According to PET-OMat-S+D3(BJ) (machine-learned potential), HfPtS4 in P3m1 has an elastic stiffness constant C44 of 11.82 GPa and a Voigt-Reuss-Hill Poisson ratio ν_VRH of 0.245.
At the GFN1-xTB (tight binding) level, Ga3Al3P5Sb in P3m1 shows an elastic stiffness constant C44 of 26.19 GPa.
According to DFT-PBE, Pt in Fm-3m has an elastic stiffness constant C44 of 64.06 GPa, a Voigt-Reuss-Hill Poisson ratio ν_VRH of 0.398, a longitudinal wave speed c_L in a polycrystal of 3.949 km s⁻¹, a polycrystalline shear wave velocity of 1.628 km s⁻¹ and a Debye characteristic temperature from elastic data of 219.4 K. Experimentally, it has a C44 of 76.5 GPa (single crystal, 300 K), a Poisson's ratio of 0.39 (298 K, annealed), a longitudinal speed of sound of 4152 m/s (polycrystal), a transverse speed of sound of 1730 m/s (293 K) and a Debye temperature of 230 K (approximate value).
According to DFT-PBEsol, fcc Mg has an elastic stiffness constant C44 of 25.57 GPa, a Voigt-Reuss-Hill Poisson ratio ν_VRH of 0.313, a longitudinal wave speed c_L in a polycrystal of 5.718 km s⁻¹, a polycrystalline shear wave velocity of 2.983 km s⁻¹ and a Debye characteristic temperature from elastic data of 351.2 K. Experimentally, Mg (P63/mmc) has a Poisson's ratio of 0.3 (acoustic wave velocities), a longitudinal speed of sound of 5.77 km/s (ultrasonic), a transverse speed of sound of 3.05 km/s (polycrystal, 295 K) and a Debye temperature of 330 K (average value).
At the MACE-MPA-0+D3(BJ) (machine-learned potential) level, La2GeBr2 in R-3m (on the lattice of La2GeI2) shows an elastic stiffness constant C44 of 1.62 GPa and a Voigt-Reuss-Hill Poisson ratio ν_VRH of 0.252.
At the DFT (LDA) level, GaAl3As3Bi in R3m shows an elastic stiffness constant C44 of 31.78 GPa, a Voigt-Reuss-Hill Poisson ratio ν_VRH of 0.268, a longitudinal wave speed c_L in a polycrystal of 4.719 km s⁻¹, a polycrystalline shear wave velocity of 2.656 km s⁻¹ and a Debye characteristic temperature from elastic data of 303.8 K.
According to Stillinger-Weber (force field), HgCd3S3Se in P3m1 has an elastic stiffness constant C44 of 31.04 GPa, a Voigt-Reuss-Hill Poisson ratio ν_VRH of 0.258, a longitudinal wave speed c_L in a polycrystal of 4.260 km s⁻¹, a polycrystalline shear wave velocity of 2.434 km s⁻¹ and a Debye characteristic temperature from elastic data of 273.1 K.
According to SevenNet-l3i5 (machine-learned potential), CoCu2Al2 in R3m has an elastic stiffness constant C44 of 54.80 GPa, a Voigt-Reuss-Hill Poisson ratio ν_VRH of 0.356, a longitudinal wave speed c_L in a polycrystal of 6.245 km s⁻¹, a polycrystalline shear wave velocity of 2.950 km s⁻¹ and a Debye characteristic temperature from elastic data of 421.7 K.
At the PET-OMat-S (machine-learned potential) level, PtNi2Cu4 in R3m shows an elastic stiffness constant C44 of 54.15 GPa.
According to PET-MAD-S 1.6 (machine-learned potential), ilmenite-type ZnSiO3 in R-3 has an elastic stiffness constant C44 of 35.90 GPa.
At the DFT (LDA) level, Cs2SnCdCl6 in P4/mmm (remark: doubtful) shows an elastic stiffness constant C44 of 8.10 GPa, a Voigt-Reuss-Hill Poisson ratio ν_VRH of 0.319, a longitudinal wave speed c_L in a polycrystal of 3.643 km s⁻¹, a polycrystalline shear wave velocity of 1.880 km s⁻¹ and a Debye characteristic temperature from elastic data of 202.5 K.
At the PET-OMat-S (machine-learned potential) level, Zn3HgSTe3 in P3m1 shows an elastic stiffness constant C44 of 16.64 GPa.
At the DFT (r2SCAN) level, VO2 in I4/mmm shows an elastic stiffness constant C44 of 16.99 GPa and a largest local magnetic moment (spin contribution) of 0.780 Bohr magnetons.
According to DFT-PBEsol, ThC in Fm-3m (on the lattice of ThN) has an elastic stiffness constant C44 of 70.54 GPa, a Voigt-Reuss-Hill Poisson ratio ν_VRH of 0.314, a longitudinal wave speed c_L in a polycrystal of 4.963 km s⁻¹, a polycrystalline shear wave velocity of 2.587 km s⁻¹ and a Debye characteristic temperature from elastic data of 336.2 K. As measured, unstrained ThC (Fm-3m) has a Debye temperature of 262 K (calorimetric, heat capacity).
According to PET-MAD-S 1.6 (machine-learned potential), HgH2 in P42/mnm has an elastic stiffness constant C44 of 3.52 GPa and a Voigt-Reuss-Hill Poisson ratio ν_VRH of 0.293.
At the PET-OMat-S (machine-learned potential) level, MnCuGa2 in P4/mmm shows an elastic stiffness constant C44 of 47.85 GPa, a Voigt-Reuss-Hill Poisson ratio ν_VRH of 0.317, a longitudinal wave speed c_L in a polycrystal of 4.677 km s⁻¹, a polycrystalline shear wave velocity of 2.420 km s⁻¹ and a Debye characteristic temperature from elastic data of 338.5 K.